* trigonal AlBaGeH (space group P3m1, trigonal), uniaxially strained by -0.8% along [0001]: PBEsol on HSE06 bands with spin–orbit coupling directionally averaged electron mobility at 300 K 136.5 cm²/Vs, electron mobility along the stress direction at 300 K 48.93 cm²/Vs, μ<sub>n</sub> (⊥ stress, avg., 300 K) 180.2 cm²/Vs, orientation-averaged mobility of holes at 300 K 167.6 cm²/Vs, 300 K mobility of holes in the loading direction 86.37 cm²/Vs, μ<sub>p</sub> (⊥ stress, avg., 300 K) 208.3 cm²/Vs
* antifluorite sodium selenide (space group Fm-3m, cubic), under 0.5 GPa: PBEsol on HSE06 bands with spin–orbit coupling directionally averaged electron mobility at 300 K 112.9 cm²/Vs
* trigonal AlGaN<sub>2</sub> (space group P3m1, trigonal): PBEsol on HSE06 bands with spin–orbit coupling directionally averaged electron mobility at 300 K 1059 cm²/Vs, electron mobility in the ab plane at 300 K 1140 cm²/Vs, electron mobility parallel to c at 300 K 896.5 cm²/Vs, orientation-averaged mobility of holes at 300 K 40.74 cm²/Vs, basal-plane hole mobility at 300 K 50.80 cm²/Vs, out-of-plane (c-axis) hole mobility at 300 K 20.61 cm²/Vs [experiment: Al0.5Ga0.5N (alloy, P63mc): electron mobility = 33.6 cm²/(V s) (film, doped, 1.4e+18 carriers per cm³, 295 K, Hall mobility, van der Pauw Hall effect), electron mobility = 74 cm²/(V s) (film, 4.4e+18 carriers per cm³, n-type, Si-In co-doped); Al0.5Ga0.5N (alloy, wurtzite, P63mc): hole mobility = 2.7 cm²/(V s) (film, 2.2e+17 carriers per cm³, p-type, Mg-doped, on AlN/sapphire template)]
* rocksalt barium selenide (space group Fm-3m, cubic), -0.75% (001) biaxial strain: PBEsol on HSE06 bands with spin–orbit coupling directionally averaged electron mobility at 300 K 42.61 cm²/Vs, average electron mobility in the strained plane at 300 K 42.58 cm²/Vs, 300 K electron mobility, perpendicular to the plane of strain 42.68 cm²/Vs
* Mg2Si (space group Fm-3m), -1.5% uniaxial strain along [110]: PBEsol on HSE06 bands with spin–orbit coupling directionally averaged electron mobility at 300 K 528.2 cm²/Vs, electron mobility along the stress direction at 300 K 439.3 cm²/Vs, μ<sub>n</sub> (⊥ stress, avg., 300 K) 572.7 cm²/Vs, orientation-averaged mobility of holes at 300 K 242.0 cm²/Vs, 300 K mobility of holes in the loading direction 485.7 cm²/Vs [experiment: Mg2Si (Fm-3m): electron mobility = 406 cm²/(V s) (single crystal, 8e+16 carriers per cm³, 298 K, Hall mobility, n-type); unstrained Mg2Si (Fm-3m): hole mobility = 65 cm²/(V s) (300 K, Hall mobility)]
* H2CdO2 (space group P-3m1): PBEsol on HSE06 bands with spin–orbit coupling directionally averaged electron mobility at 300 K 103.2 cm²/Vs, electron mobility in the ab plane at 300 K 115.3 cm²/Vs, electron mobility parallel to c at 300 K 78.95 cm²/Vs, average electron mobility in the strained plane at 300 K 115.3 cm²/Vs, 300 K electron mobility, perpendicular to the plane of strain 78.95 cm²/Vs
* rocksalt barium telluride (space group Fm-3m, cubic), -2% (001) biaxial strain: PBEsol on HSE06 bands with spin–orbit coupling directionally averaged electron mobility at 300 K 63.64 cm²/Vs, average electron mobility in the strained plane at 300 K 65.83 cm²/Vs, 300 K electron mobility, perpendicular to the plane of strain 59.26 cm²/Vs, orientation-averaged mobility of holes at 300 K 48.85 cm²/Vs, average hole mobility in the strained plane at 300 K 59.66 cm²/Vs, p-type carrier mobility at 300 K, perpendicular to the plane of applied strain 27.21 cm²/Vs
* antifluorite lithium selenide, uniaxially strained by +0.8% along [001]: PBEsol on HSE06 bands with spin–orbit coupling directionally averaged electron mobility at 300 K 116.1 cm²/Vs, electron mobility along the stress direction at 300 K 128.2 cm²/Vs, μ<sub>n</sub> (⊥ stress, avg., 300 K) 110.1 cm²/Vs, orientation-averaged mobility of holes at 300 K 27.17 cm²/Vs, 300 K mobility of holes in the loading direction 26.26 cm²/Vs, μ<sub>p</sub> (⊥ stress, avg., 300 K) 27.62 cm²/Vs
* rhombohedral ZnMgSe<sub>2</sub> (space group R-3m, rhombohedral): PBEsol on HSE06 bands with spin–orbit coupling directionally averaged electron mobility at 300 K 172.7 cm²/Vs, electron mobility in the ab plane at 300 K 173.6 cm²/Vs, electron mobility parallel to c at 300 K 170.8 cm²/Vs, electron mobility along the stress direction at 300 K 170.8 cm²/Vs, μ<sub>n</sub> (⊥ stress, avg., 300 K) 173.6 cm²/Vs, orientation-averaged mobility of holes at 300 K 13.28 cm²/Vs
* gallium arsenide (GaAs), +1.5% (001) biaxial strain: PBEsol on HSE06 bands with spin–orbit coupling directionally averaged electron mobility at 300 K 10080 cm²/Vs, average electron mobility in the strained plane at 300 K 9832 cm²/Vs, 300 K electron mobility, perpendicular to the plane of strain 10570 cm²/Vs, orientation-averaged mobility of holes at 300 K 798.2 cm²/Vs, average hole mobility in the strained plane at 300 K 574.8 cm²/Vs, p-type carrier mobility at 300 K, perpendicular to the plane of applied strain 1245 cm²/Vs [experiment: unstrained GaAs (F-43m): hole mobility = 400 cm²/(V s) (bulk); unstrained GaAs (sphalerite, F-43m): electron mobility = 8800 cm²/(V s) (298 K)]
* cubic AlB<sub>3</sub>N<sub>4</sub> (space group P-43m, cubic): PBEsol on HSE06 bands with spin–orbit coupling directionally averaged electron mobility at 300 K 744.8 cm²/Vs, orientation-averaged mobility of holes at 300 K 143.5 cm²/Vs
* tetragonal Al<sub>2</sub>PAs (space group P-4m2, tetragonal), -1% (001) biaxial strain: PBEsol on HSE06 bands with spin–orbit coupling directionally averaged electron mobility at 300 K 646.0 cm²/Vs, average electron mobility in the strained plane at 300 K 544.1 cm²/Vs, 300 K electron mobility, perpendicular to the plane of strain 849.8 cm²/Vs, orientation-averaged mobility of holes at 300 K 208.8 cm²/Vs
* gallium antimonide (GaSb), -1% (110) biaxial strain: PBEsol on HSE06 bands with spin–orbit coupling directionally averaged electron mobility at 300 K 3315 cm²/Vs, average electron mobility in the strained plane at 300 K 3014 cm²/Vs, 300 K electron mobility, perpendicular to the plane of strain 3919 cm²/Vs, orientation-averaged mobility of holes at 300 K 1872 cm²/Vs, average hole mobility in the strained plane at 300 K 2400 cm²/Vs, p-type carrier mobility at 300 K, perpendicular to the plane of applied strain 816.4 cm²/Vs [experiment: unstrained GaSb (sphalerite, F-43m): electron mobility = 4000 cm²/(V s) (298 K); unstrained GaSb (zinc blende, F-43m): hole mobility = 680 cm²/(V s)]
* NaSbSe2 (space group R-3m): PBEsol on HSE06 bands with spin–orbit coupling directionally averaged electron mobility at 300 K 184.1 cm²/Vs, electron mobility in the ab plane at 300 K 242.8 cm²/Vs, electron mobility parallel to c at 300 K 66.46 cm²/Vs
* zinc oxide (ZnO): PBEsol on HSE06 bands with spin–orbit coupling directionally averaged electron mobility at 300 K 302.8 cm²/Vs, electron mobility in the ab plane at 300 K 324.6 cm²/Vs, electron mobility parallel to c at 300 K 259.0 cm²/Vs [experiment: electron mobility = 200 cm²/(V s) (wurtzite, bulk), electron mobility = 150 cm²/(V s) (hexagonal, single crystal, 9.3e+16 carriers per cm³, in the basal plane, Hall mobility, hydrothermal, n-type), electron mobility = 167 cm²/(V s) (hexagonal, single crystal, 9.3e+16 carriers per cm³, along c, Hall mobility, hydrothermal, n-type)]
* wurtzite magnesium sulfide (space group P6<sub>3</sub>mc, hexagonal): PBEsol on HSE06 bands with spin–orbit coupling directionally averaged electron mobility at 300 K 188.8 cm²/Vs, electron mobility in the ab plane at 300 K 203.8 cm²/Vs, electron mobility parallel to c at 300 K 158.8 cm²/Vs, orientation-averaged mobility of holes at 300 K 16.37 cm²/Vs, basal-plane hole mobility at 300 K 8.093 cm²/Vs, out-of-plane (c-axis) hole mobility at 300 K 32.93 cm²/Vs
* wurtzite AlSb (space group P63mc): PBEsol on HSE06 bands with spin–orbit coupling directionally averaged electron mobility at 300 K 391.5 cm²/Vs, electron mobility in the ab plane at 300 K 505.9 cm²/Vs, electron mobility parallel to c at 300 K 162.7 cm²/Vs, orientation-averaged mobility of holes at 300 K 789.7 cm²/Vs, basal-plane hole mobility at 300 K 1001 cm²/Vs, out-of-plane (c-axis) hole mobility at 300 K 367.4 cm²/Vs [experiment: AlSb (ZnS type, F-43m): electron mobility = 200 cm²/(V s), hole mobility = 420 cm²/(V s); AlSb (cubic, F-43m): electron mobility = 200 cm²/(V s) (300 K); AlSb (phase not stated): electron mobility = 200 cm²/(V s) (298 K, highest value measured); AlSb (zincblende, F-43m): hole mobility = 0.04 m²/(V s) (298 K)]
* wurtzite InN (space group P63mc), +1.5% biaxial strain in the (0001) plane: PBEsol on HSE06 bands with spin–orbit coupling directionally averaged electron mobility at 300 K 5092 cm²/Vs, average electron mobility in the strained plane at 300 K 5499 cm²/Vs, 300 K electron mobility, perpendicular to the plane of strain 4277 cm²/Vs, orientation-averaged mobility of holes at 300 K 61.76 cm²/Vs, average hole mobility in the strained plane at 300 K 46.38 cm²/Vs, p-type carrier mobility at 300 K, perpendicular to the plane of applied strain 92.50 cm²/Vs [experiment: unstrained InN (P63mc): electron mobility = 3100 cm²/(V s) (300 K); unstrained InN (wurtzite, P63mc): hole mobility = 30 cm²/(V s) (300 K)]
* zincblende cadmium sulfide (space group F-43m, cubic), -2.4% (001) biaxial strain: PBEsol on HSE06 bands with spin–orbit coupling directionally averaged electron mobility at 300 K 387.6 cm²/Vs, average electron mobility in the strained plane at 300 K 384.1 cm²/Vs, 300 K electron mobility, perpendicular to the plane of strain 394.5 cm²/Vs, orientation-averaged mobility of holes at 300 K 39.98 cm²/Vs, average hole mobility in the strained plane at 300 K 40.81 cm²/Vs, p-type carrier mobility at 300 K, perpendicular to the plane of applied strain 38.31 cm²/Vs [experiment: unstrained CdS (sphalerite, F-43m): electron mobility = 20 cm²/(V s); unstrained CdS (wurtzite, P63mc): hole mobility = 50 cm²/(V s) (300 K)]
* rhombohedral AlInN<sub>2</sub> (space group R3m, rhombohedral): PBEsol on HSE06 bands with spin–orbit coupling directionally averaged electron mobility at 300 K 1193 cm²/Vs, electron mobility in the ab plane at 300 K 1112 cm²/Vs, electron mobility parallel to c at 300 K 1354 cm²/Vs, orientation-averaged mobility of holes at 300 K 49.34 cm²/Vs, basal-plane hole mobility at 300 K 67.21 cm²/Vs, out-of-plane (c-axis) hole mobility at 300 K 13.60 cm²/Vs
* magnesium oxide (MgO), [001]–[110] shear strain: +2.25%: PBEsol on HSE06 bands with spin–orbit coupling directionally averaged electron mobility at 300 K 291.6 cm²/Vs [experiment: unstrained MgO (rocksalt, Fm-3m): electron mobility = 10 cm²/(V s) (300 K, Hall mobility)]
* cubic boron phosphide, under 20 GPa: PBEsol on HSE06 bands with spin–orbit coupling directionally averaged electron mobility at 300 K 1089 cm²/Vs, orientation-averaged mobility of holes at 300 K 842.6 cm²/Vs [experiment: BP (F-43m) at ambient pressure: electron mobility = 40 cm²/(V s) (300 K), hole mobility = 500 cm²/(V s) (300 K, drift mobility, purest material)]
* rhombohedral aluminum carbide (space group R-3m, rhombohedral), uniaxially strained by +0.8% along [0001]: PBEsol on HSE06 bands with spin–orbit coupling directionally averaged electron mobility at 300 K 281.4 cm²/Vs, electron mobility along the stress direction at 300 K 170.2 cm²/Vs, μ<sub>n</sub> (⊥ stress, avg., 300 K) 336.9 cm²/Vs, orientation-averaged mobility of holes at 300 K 23.30 cm²/Vs, 300 K mobility of holes in the loading direction 10.80 cm²/Vs, μ<sub>p</sub> (⊥ stress, avg., 300 K) 29.55 cm²/Vs
* trigonal Zn<sub>2</sub>STe (space group P3m1, trigonal), +2% (0001) biaxial strain: PBEsol on HSE06 bands with spin–orbit coupling directionally averaged electron mobility at 300 K 397.1 cm²/Vs, average electron mobility in the strained plane at 300 K 376.3 cm²/Vs, 300 K electron mobility, perpendicular to the plane of strain 438.8 cm²/Vs, orientation-averaged mobility of holes at 300 K 130.8 cm²/Vs, average hole mobility in the strained plane at 300 K 181.5 cm²/Vs, p-type carrier mobility at 300 K, perpendicular to the plane of applied strain 29.34 cm²/Vs
* InBN2 (space group P-4m2), -1% biaxial strain in the (110) plane: PBEsol on HSE06 bands with spin–orbit coupling directionally averaged electron mobility at 300 K 660.2 cm²/Vs, average electron mobility in the strained plane at 300 K 660.4 cm²/Vs, 300 K electron mobility, perpendicular to the plane of strain 659.8 cm²/Vs, orientation-averaged mobility of holes at 300 K 129.4 cm²/Vs, average hole mobility in the strained plane at 300 K 149.2 cm²/Vs, p-type carrier mobility at 300 K, perpendicular to the plane of applied strain 89.80 cm²/Vs
* trigonal Zn<sub>2</sub>SSe (space group P3m1, trigonal): PBEsol on HSE06 bands with spin–orbit coupling directionally averaged electron mobility at 300 K 492.9 cm²/Vs, electron mobility in the ab plane at 300 K 486.3 cm²/Vs, electron mobility parallel to c at 300 K 506.2 cm²/Vs, average electron mobility in the strained plane at 300 K 486.3 cm²/Vs, 300 K electron mobility, perpendicular to the plane of strain 506.2 cm²/Vs, orientation-averaged mobility of holes at 300 K 76.32 cm²/Vs
* tetragonal Cd<sub>2</sub>SSe (space group P-4m2, tetragonal), -1.6% (001) biaxial strain: PBEsol on HSE06 bands with spin–orbit coupling directionally averaged electron mobility at 300 K 546.7 cm²/Vs, average electron mobility in the strained plane at 300 K 550.5 cm²/Vs, 300 K electron mobility, perpendicular to the plane of strain 539.1 cm²/Vs, orientation-averaged mobility of holes at 300 K 54.08 cm²/Vs, average hole mobility in the strained plane at 300 K 61.29 cm²/Vs, p-type carrier mobility at 300 K, perpendicular to the plane of applied strain 39.66 cm²/Vs
* SiC (space group P-6m2): PBEsol on HSE06 bands with spin–orbit coupling directionally averaged electron mobility at 300 K 1167 cm²/Vs, electron mobility in the ab plane at 300 K 917.4 cm²/Vs, electron mobility parallel to c at 300 K 1666 cm²/Vs, orientation-averaged mobility of holes at 300 K 293.5 cm²/Vs, basal-plane hole mobility at 300 K 372.7 cm²/Vs, out-of-plane (c-axis) hole mobility at 300 K 134.9 cm²/Vs [experiment: SiC (4H): hole mobility = 120 cm²/(V s) (300 K, maximum); SiC (4H, P63mc): electron mobility = 1000 cm²/(V s) (along c, 298 K, light doping, 1e14 cm-3), hole mobility = 120 cm²/(V s) (in the basal plane, 298 K), hole mobility = 115 cm²/(V s) (along c, 298 K, light doping, 1e14 cm-3); SiC (6H, P63mc): electron mobility = 400 cm²/(V s) (in the basal plane); SiC (α): electron mobility = 400 cm²/(V s) (300 K, pure material, phonon-limited)]
* zincblende beryllium telluride, uniaxially strained by -1% along [111]: PBEsol on HSE06 bands with spin–orbit coupling directionally averaged electron mobility at 300 K 463.2 cm²/Vs, electron mobility along the stress direction at 300 K 429.4 cm²/Vs, μ<sub>n</sub> (⊥ stress, avg., 300 K) 480.1 cm²/Vs, orientation-averaged mobility of holes at 300 K 865.0 cm²/Vs, 300 K mobility of holes in the loading direction 1406 cm²/Vs, μ<sub>p</sub> (⊥ stress, avg., 300 K) 594.8 cm²/Vs [experiment: unstrained BeTe (zincblende, F-43m): hole mobility = 20 cm²/(V s) (298 K)]
* gallium nitride (GaN), under 3 GPa: PBEsol on HSE06 bands with spin–orbit coupling directionally averaged electron mobility at 300 K 1557 cm²/Vs, electron mobility in the ab plane at 300 K 1636 cm²/Vs, electron mobility parallel to c at 300 K 1401 cm²/Vs, orientation-averaged mobility of holes at 300 K 61.30 cm²/Vs, basal-plane hole mobility at 300 K 67.08 cm²/Vs, out-of-plane (c-axis) hole mobility at 300 K 49.75 cm²/Vs [experiment: GaN (P63mc) at ambient pressure: electron mobility = 1300 cm²/(V s) (bulk), hole mobility = 0.001 m²/(V s), or 10 cm²/(V s) (298 K, low field), hole mobility = 10 cm²/(V s); GaN (hexagonal, P63mc) at ambient pressure: electron mobility = 1200 cm²/(V s) (300 K); GaN (wurtzite, P63mc) at ambient pressure: electron mobility = 1200 cm²/(V s) (bulk), hole mobility = 30 cm²/(V s) (300 K)]
* cubic InB<sub>3</sub>N<sub>4</sub> (space group P-43m, cubic), -0.75% (001) biaxial strain: PBEsol on HSE06 bands with spin–orbit coupling directionally averaged electron mobility at 300 K 101.0 cm²/Vs, average electron mobility in the strained plane at 300 K 75.92 cm²/Vs, 300 K electron mobility, perpendicular to the plane of strain 151.0 cm²/Vs
* cubic PtHfSi (space group F-43m, cubic), +0.75% (111) biaxial strain: PBEsol on HSE06 bands with spin–orbit coupling directionally averaged electron mobility at 300 K 54.31 cm²/Vs, average electron mobility in the strained plane at 300 K 56.15 cm²/Vs, 300 K electron mobility, perpendicular to the plane of strain 50.64 cm²/Vs, orientation-averaged mobility of holes at 300 K 167.3 cm²/Vs, average hole mobility in the strained plane at 300 K 111.3 cm²/Vs, p-type carrier mobility at 300 K, perpendicular to the plane of applied strain 279.2 cm²/Vs